DFT results

TlGdTe2 [R-3m], (10-17) surface, ending in half a plane of Tl over Te / r2SCAN+rVV10 / tensile surface stress averaged over directions 0.2 N/m
ZnTe, interstitial Ag (Ag_i) diffusion, zinc-blende, +1 charge state / RPA+ on HSE06's orbitals (remark: this method missed its lab check) / migration barrier (in all three dimensions) 0.23 eV
CaNb2O6 [C2/m, no. 12], (001) surface plane, top layer a half-occupied layer of Ca, then O, from the bulk band edges / HSE06 hybrid DFT / electron affinity 1.1 eV
ScAsS3 [Pnma, no. 62] / r2SCAN+rVV10 with HSE06 band edges / p type limit above valence band 0.46 eV / n type limit below conduction band -0.07 eV
baddeleyite (ZrO2), F at the O position paired with an interstitial F atom / PBE0 (remark: F_O–F_i can rearrange into a lower defect) / transition level above valence band (+1/0) 1.08 eV / transition level above valence band (0/-1) 5.53 eV
Zr2Ir6B [Fm-3m, no. 225], (110) surface plane, top layer 2 Ir, then Zr2Ir2B / r2SCAN meta-GGA / tensile surface stress averaged over directions 3.4 N/m
cubic VN, (311) surface plane, top layer a half-occupied layer of N, then V / r2SCAN meta-GGA / surface energy 1.9 J/m2
MnZr2Se4 [C2/m, no. 12], (201) surface plane, top layer Se, then Zr / r2SCAN meta-GGA / moment within spheres of topmost atoms (Mn) 4.20 μB
Ce3IBr7 [P3m1, no. 156] / r2SCAN+rVV10 / site moments (Ce) 1.27 μB
WO3 [P-421m, no. 113] / r2SCAN meta-GGA / volume 14 Å³/atom [experiment: WO3 (P21/c): volume = 13.22 Å³/atom (diffraction)]
Y4Si2O7S3 [I41/amd], S vacancy, site 4a at 0 0.75 0.12, in the growth that favours it most / r2SCAN with HSE06 band edges (remark: further charges may be stable) / formation energy with Fermi level at valence band top (charge +2) -3.37 eV / formation energy with Fermi level at valence band top (charge +1) -0.57 eV / formation energy with Fermi level at valence band top (charge 0) 2.71 eV
ZnAlAsSe [R3m, no. 160], vacancy on the As sublattice, growth conditions giving the lowest defect formation energy / r2SCAN with HSE06 band edges (remark: further charges may be stable) / formation energy with Fermi level in mid gap 3.29 eV
Sn2O(SO4) [P-421c], Cl on O's site, site 8e at 0.15 0.32 0.44 / r2SCAN with HSE06 band edges / transition level above valence band (+1/-1) 1.77 eV / transition level below conduction band (+1/-1) 2.82 eV
Ga3Al2P3S3 [Pmm2, no. 25], vacancy on the Al sublattice / r2SCAN with HSE06 band edges / transition level above valence band (+3/+1) 0.12 eV / transition level below conduction band (+3/+1) 2.55 eV / transition level above valence band (+1/0) 0.69 eV / transition level below conduction band (+1/0) 1.98 eV / transition level above valence band (0/-1) 0.79 eV / transition level below conduction band (0/-1) 1.88 eV
SrAgBiSe3 [P21/m, no. 11], (10-1) surface plane, top layer Sr, then Se, from the bulk band edges / HSE06 hybrid DFT / ionization potential 3.9 eV
weberite-type Gd3NbO7 [C2221, no. 20], neutral vacancy on the O sublattice, 8c site (0.2, 0.38, 0.48), under O-rich conditions / r2SCAN meta-GGA / unrelaxed formation energy 6.69 eV / change of net moment 0.0 μB
Zr3C [R-3m, no. 166], (10-11) surface plane, top layer a half-occupied layer of Zr, then Zr and C / r2SCAN meta-GGA / surface energy 1.9 J/m2
In2O3 [Pbcn], (010) surface, ending in O over 2 O, from the bulk band edges / HSE06 hybrid DFT / ionization potential 8.3 eV [experiment: In2O3 (Ia-3): ionisation energy = 8.15 eV]
SrNiO3 [P63mc, no. 186], (21-30) surface plane, top layer O, then O, Sr and O, from the bulk band edges / r2SCAN+U / electron affinity 4.2 eV
NiPtIrO6 [P-31c, no. 163], (10-12) surface plane, top layer a half-occupied layer of O, then 2 O, a half-occupied layer of O and PtIr / r2SCAN meta-GGA / tensile surface stress averaged over directions 1.0 N/m
Np(P2S6)2 [I41/a], (101) surface, ending in 2 S over S and P, from the bulk band edges / HSE06 hybrid DFT / ionization potential 7.3 eV
Pb0.25Cd0.75S [P63mc, no. 186], chemically disordered alloy / HSE06 hybrid DFT (remark: The cell didn't keep the structure that is given, since its atoms moved up to 1.5 Å from their sites, so its values are those of a distorted form) / computed band gap 2.1 eV
Sr4Ga2O7 [P21/c], neutral Ga vacancy, site 4e at 0.07 0.57 0.71, Ga-rich / r2SCAN meta-GGA / unrelaxed formation energy 9.33 eV / change of net moment 1 μB
Ge2SiO6 [C2/c, no. 15], F at the O position, 8f site at (0.1, 0.17, 0.16) / r2SCAN with HSE06 band edges / transition level above valence band (+1/0) 3.60 eV / transition level below conduction band (+1/0) 2.30 eV / transition level above valence band (0/-1) 4.12 eV / transition level below conduction band (0/-1) 1.78 eV
AgAlTeS [Cc], (110) surface, ending in Ag over Te, from the bulk band edges / r2SCAN+rVV10 / electron affinity 3.5 eV
HfO2, Al migration by the interstitial mechanism, polar orthorhombic, charge +1 / HSE06 hybrid DFT (remark: this method missed its lab check) / migration barrier (along [0 0 1]) 2.29 eV
chalcopyrite CdGeP2 [I-42d, no. 122], Sb at the Ge position / r2SCAN with HSE06 band edges / emission width at 300 K (hole capture at charge 0) 0.32 eV
Pb15TiO17 [Pmm2, no. 25] / HSE06 hybrid DFT / computed layer band gap 3.59 eV
wurtzite AlN [P63mc], C on N's site next to Mg on Al's site / HSE06 hybrid DFT (remark: C_N–Mg_Al(+4) can rearrange into a lower defect; C_N–Mg_Al(+4) may not be converged) / transition level above valence band (+4/0) 0.86 eV / transition level below conduction band (+4/0) 4.74 eV
CuC3NH4I [P-1, no. 2], vacancy on the H sublattice, on the 2i (0.27, 0.42, 0.03) site / DD-RSH-CAM / transition level above valence band (0/-1) 2.61 eV / transition level below conduction band (0/-1) 0.75 eV
Sr3Ge2As4 [P21/c, no. 14], (100) surface plane, top layer Sr (out of SrGe), then a half-occupied layer of As, Ge, 2 Sr, Ge (out of SrGe) and As / r2SCAN+rVV10 / empty surface states below conduction bottom 0.93 eV / tensile surface stress averaged over directions 0.3 N/m
Ag2BeGeS4 [I-4, no. 82], Ge antisite on the S site, growth conditions giving the lowest defect formation energy / r2SCAN with HSE06 band edges / formation energy with Fermi level at valence band top (charge +4) 1.49 eV / formation energy with Fermi level at valence band top (charge +3) 1.65 eV / formation energy with Fermi level at valence band top (charge +2) 1.03 eV / formation energy with Fermi level at valence band top (charge +1) 1.42 eV / formation energy with Fermi level at valence band top (charge 0) 2.39 eV / formation energy with Fermi level at valence band top (charge -1) 4.07 eV